compound & space group & system & theory & remark & largest local magnetic moment (spin contribution) [μ_B] & measured \\
\hline
CoCl2 & - & 2D sheet & HSE & - & 2.632 & - \\
Cu2AlInO4 & P3m1, No. 156 & m/n superlattice, m = 2, n = 2 & LDA & - & 0.000 & - \\
TiGaAl2As4 & P-4m2, No. 115 & - & GGA-PBE & - & 0.784 & - \\
Co2NiIrAl4 & P4/mmm & 1 + 1 superlattice & TPSS & doubtful & 0.650 & - \\
Cu2CoSn & Cmcm, No. 63 & - & GGA-PBEsol & doubtful & 0.000 & - \\
Pr2TaSbTe2 & P-4m2, No. 115 & m/n superlattice, m = 1, n = 1 & GGA-PBEsol & - & 1.925 & - \\
Cu3RhN & Pm-3m, No. 221 & - & GGA-PBEsol & - & 0.000 & - \\
double perovskite Ba2MnWO6 & Fm-3m, No. 225 & - & GGA-PBEsol & - & 4.374 & ordered moment = 4.5 μB (cubic double perovskite, for Mn, 2 K, neutron powder diffraction) \\